formula; space group; case; theory; remark; result; observed
rutile NiF2; P42/mnm; neutral O interstitial, 24-atom cell, F-rich; vdW-DF-cx; doubtful: it includes the strain energy of another functional's geometry; formation energy 2.32 eV; -
ZrNi4As2; P42/mnm; (001) surface, 7.4 Å film; DFT-PBEsol; -; "avg. NN distance rNN 2.366 Å; separation of the film's two opposite outermost atomic planes 5.916 Å; minimum atomic pair distance r_min 2.279 Å"; -
SnGe; P63mc; (10-10) surface, 11.2 Å film, hydrogen-capped; DFT (r2SCAN); -; surface formation energy with respect to the bulk and H₂ molecules 0.377 J m⁻²; -
epsilon-Ti₂N(100); P4₂/mnm, #136; 12.4 Å slab; RPBE; -; work function Φ 3.18 eV; -
epsilon-TaN(101̄0); P6̄2m, #189; 16.5 Å slab; DFT (LDA); -; E_surf 3.34 J m⁻²; -
GaAl4P5; Imm2; (100) surface, 7.8 Å film; DFT (r2SCAN); -; "avg. NN distance rNN 2.329 Å; separation of the film's two opposite outermost atomic planes 6.191 Å; minimum atomic pair distance r_min 2.316 Å"; -
antiperovskite Y₃InC; -; neutral In vacancy, 35-atom simulation cell, with respect to the elemental phases; DFT (r2SCAN); -; formation energy 4.32 eV; -
6H-ZnS; -; -; DFT-PBEsol; -; volume per atom 19.2 A^3/atom; ZnS (16-layer polytype, P63mc): volume = 19.78 Å³/atom (diffraction)
ScAlO₃; R3̄, #148; neutral Al vacancy, supercell of 40 atoms; DFT (LDA); -; "mean radial displacement of the defect's first coordination shell (positive outward) 0.218 Å; largest host-atom relaxation distance 0.266 Å"; -
RuFe; -; slab cut parallel to the (110) plane, ca. 8 Å thick; DFT-PBE; -; work function Φ 4.80 eV; -
ZrVS₂Se₂; Pm, #6; 2D form, thickness of 2 layers; vdW-DF2; -; net magnetic moment μ 0.18 μB/atom; -
CdCl2-type CdBr₂; -; -; MS2; -; calculated lowest direct bandgap 3.540 eV; band gap = 4.5 eV
NbW₂MoS₈; P6̄m2, #187; S-site Sb (site 4 of 4), 3.12% Sb doping; r2SCAN+D3(BJ); -; "lattice constant a 3.192 Å; unit-cell parameter c 25.11 Å; mean distance between the dopant and its 3 nearest neighbours 2.921 Å; change in cell volume per atom 1.192 %"; -
Si2CGe; Pmn21; (100) surface, 8.5 Å film; DFT-PBEsol; -; E_surf 1.21 J m⁻²; -
ordered Ta₀.₅Nb₀.₅C(112̄0); R3̄m, #166; 6.3 Å slab; DFT-PBE; -; density of states N(E) averaged over approximately EF ± 0.2 eV 0.415 states/eV per atom; -
1T-TaS2; P-3m1; sheet, 1 layer; PET-OMat-S (machine-learned potential); doubtful: it includes the strain energy of another functional's geometry; formation enthalpy -1.04 eV atom⁻¹; -
Ru; Fm-3m; (111) surface, 11.0 Å film; DFT-PBEsol; doubtful: it includes the strain energy of another functional's geometry; E_surf 2.76 J m⁻²; -
ordered Mg₀.₇₅Zn₀.₂₅Te; P4̄3m, #215; -; GLLB-SC; -; harmonic average of the effective mass of holes over crystal directions 0.422 m₀; -
luzonite-type In₀.₂₅Ga₀.₇₅P; P4̄3m, #215; -; MACE-MPA-0 (machine-learned potential); -; volume per atom 22.4 A^3/atom; -
bcc Fe; Im-3m; (111) surface, 6.5 Å film; MACE-MPA-0 (machine-learned potential); -; E_surf 2.71 J m⁻²; Fe (Im-3m): mean surface energy = 2.1 J/m² (generally measured just below the melting point)
Zn₃SSe₂; Cmc2₁, #36; -; DFT (r2SCAN); -; "lattice constant a 11.81 Å; b lattice parameter 6.812 Å; unit-cell parameter c 6.455 Å; mass density 4.940 g/cm3; avg. NN distance rNN 2.375 Å; minimum atomic pair distance r_min 2.336 Å"; -
HfCoNiSi2; I-4m2; (100) surface, 7.5 Å film; DFT-PBE; -; work function Φ 4.44 eV; -
MoSeTe; R3m, #160; -; HSE06@PBE; -; calculated lowest direct bandgap 1.816 eV; -
CuCrSe2; R3m; -; DFT (LDA); -; "density of states N(E) averaged over approximately EF ± 0.4 eV 0.244 states/eV per atom; spin polarization near the Fermi level 70.81 %; largest atomic spin magnetic moment 2.977 Bohr magnetons"; -
TiMoN₂; P6₃/mmc, #194; Mo-site W, site fraction 1/8; optB88-vdW; doubtful: it includes the strain energy of another functional's geometry; energy of substitution 0.27 eV; -
HfPtSe₂Te₂; -; neutral Te on the Se site (next to 1 Hf and 2 Pt) in a sheet, supercell of 36 atoms; DFT-PBE; -; density of states N(E) averaged over approximately EF ± 0.4 eV 0.241 states/eV per atom; -
C15 TaV₂; -; Ta-site Hf, site fraction 1/8; r2SCAN+rVV10; doubtful: it includes the strain energy of another functional's geometry; energy of substitution 0.65 eV; -
sinoite (Si₂N₂O); -; (010) face, 8.3 Å slab; DFT-PBE; -; VBM depth below vacuum 6.55 eV; -
ordered HfS₀.₅Se₀.₅Te; Cm, #8; 2D form, layer count 1; rev-vdW-DF2; -; work function Φ 4.98 eV; -
CrMnSe₂; P3̄m1, #164; -; DFT-PBE; not the ground state; volume per atom 18.5 A^3/atom; -
Si2GeN4; P21/m; (010) surface, 7.4 Å film; DFT (LDA); -; VBM depth below vacuum 6.06 eV; -
WMoN2; P63/mmc; -; DFT-PBEsol; -; density of states N(E) averaged over approximately EF ± 0.4 eV 0.383 states/eV per atom; -